At the PBE0 level, AgCuHgI4 (P222, #16) (biaxially strained by +0.8% in the (100) plane) shows a computed VBM–CBM gap of 1.73 eV.
At the DFT (LDA) level, CuS2Ta (P6_3mc, #186) (biaxially strained by +1.5% in the (0001) plane) shows a computed VBM–CBM gap of 0.00 eV.
According to DFT (LDA), C6Si5Sn (C2, #5) (biaxially strained by +1.6% in the (100) plane) has a computed VBM–CBM gap of 1.38 eV.
According to DFT-PBE, an atomically thin sheet of VTe2 (vanadium ditelluride) has a computed VBM–CBM gap of 0.24 eV.
Measurements on LiInO2 (I41/amd) find an optical gap of 4.0 eV (from a Tauc plot, at an unstated temperature, by diffuse reflectance, on a powder). At the HSE06@PBE level, tetragonal lithium indium oxide (biaxially strained by +3.6% in the (001) plane) shows a computed VBM–CBM gap of 3.31 eV.
According to DFT (LDA), CdHgSe2 (P-4m2, #115) (at 4 gigapascals) has a computed VBM–CBM gap of 0.00 eV.
According to DFT-PBE, CNTaTi (R3m, #160) (at 6 gigapascals) has a computed VBM–CBM gap of 0.00 eV.
According to DFT (LDA), half-Heusler AsCoZr has a computed VBM–CBM gap of 1.20 eV.
At the LAK level, Zr4WC5 (R-3m) (+2% biaxial strain in the (0001) plane, other dimensions held) shows a computed VBM–CBM gap of 0.00 eV.
According to r²SCAN+rVV10, PtSe4Sn (P2/m, #10) (biaxially strained by -0.5% in the (100) plane) has a computed VBM–CBM gap of 0.55 eV.
At the DFT (r2SCAN) level, Mg2Co3O5 (Imm2) (remark: doubtful: the gap is so narrow that the bands may be crossed or inverted) shows a computed VBM–CBM gap of 0.14 eV.
According to HSE06@PBE, GeN4Si2 (P2_1/m, #11) ((001)-plane biaxial strain: +1.6%, cell clamped out of plane) has a computed VBM–CBM gap of 4.50 eV.